{"compound": "In3Ga3AsP5", "space_group": "Cm", "method": "GFN1-xTB (tight binding)", "volume [Å³ per atom]": 24.2}
{"compound": "alpha-platinum dioxide", "space_group": "P-3m1, #164", "system": "nanosheet, 1L nanosheet", "method": "SevenNet-l3i5+D3(BJ) (machine-learned potential)", "enthalpy of formation [eV per atom]": -0.30}
{"compound": "ferroelectric orthorhombic hafnium oxide(100) slab", "system": "d_slab = 10.4 Å", "method": "LDA", "VBM depth below vacuum [eV]": 7.36}
{"compound": "monoclinic Si4GeSn3", "space_group": "P2, #3", "system": "As_Sn (next to 2 Si and 2 Sn), with 16.7% arsenic", "method": "PBEsol", "electronic DOS in a window of about ±0.4 eV centered on the Fermi energy [states/eV per atom]": 0.175}
{"compound": "trigonal SnGe2(11-20) slab", "space_group": "P-3m1, #164", "system": "H-capped slab of thickness 6.4 Å", "method": "LDA", "theoretical band-gap energy [eV]": 0.92}
{"compound": "TaNbSeSTe2", "system": "nanosheet", "method": "PBE", "alloy formation energy referenced to the corresponding TaNbSe2Te2 and TaNbS2Te2 sheets [meV per atom]": -1.450}
{"compound": "Mo", "space_group": "Im-3m", "method": "SevenNet-0 (machine-learned potential)", "volume [Å³ per atom]": 15.9, "experimental value": "volume 15.57 Å³/atom (diffraction)"}
{"compound": "trigonal Al2NP", "space_group": "P3m1, #156", "method": "r2SCAN", "volume [Å³ per atom]": 15.0}
{"compound": "B1 cerium monosulfide(110) slab", "system": "d_slab = 16.1 Å", "method": "PBE", "remark": "doubtful", "electronic DOS in a window of about ±0.2 eV centered on the Fermi energy [states/eV per atom]": 3.120}
{"compound": "rhombohedral CdSnS2", "space_group": "R3m, #160", "method": "PBE0@PBE", "theoretical Eg^dir [eV]": 1.966}
{"compound": "monoclinic Mo2SSe3", "space_group": "Cm, #8", "method": "PBE+D3(BJ)", "lattice constant a [angstrom]": 12.67, "b lattice parameter [angstrom]": 3.250, "unit-cell parameter c [angstrom]": 5.625, "density [g/cc]": 6.680, "mean distance to the closest neighbouring atom [angstrom]": 2.462, "conventional unit cell angle β [deg]": 98.35}
{"compound": "B1 calcium sulfide(001) slab", "system": "d_slab = 8.5 Å", "method": "r2SCAN", "remark": "doubtful: it includes the strain energy of another functional's geometry", "surface energy [J m-2]": 0.51}
{"compound": "calcite-type GaBO3", "space_group": "R-3c", "system": "N substituting for O, 4.17% N", "method": "HSE06@PBE", "theoretical electronic gap between occupied and empty levels [eV]": 3.510, "total magnetic moment per cell [Bohr magnetons]": 1, "maximum site-projected spin moment [Bohr magnetons]": 0.295}
{"compound": "monoclinic Bi2SbAsSe3Te3", "space_group": "Pm, #6", "method": "r2SCAN+D3(BJ)", "remark": "doubtful: it includes the strain energy of another functional's geometry", "Bi2Sb2Se3Te3–Bi2As2Se3Te3 mixing energy (Cm endmembers as reference) [meV per atom]": 2.799}
{"compound": "orthorhombic LaSO(110) slab", "space_group": "Cmce, #64", "system": "d_slab = 13.4 Å", "method": "SevenNet-l3i5 (machine-learned potential)", "surface energy [J m-2]": 0.80}
{"compound": "cubic indium monotelluride (InTe)", "space_group": "Fm-3m, #225", "system": "V_Te^×, 32-atom host supercell, In-rich regime", "method": "AM05", "remark": "doubtful: it includes the strain energy of another functional's geometry", "ΔEf [eV]": 0.81}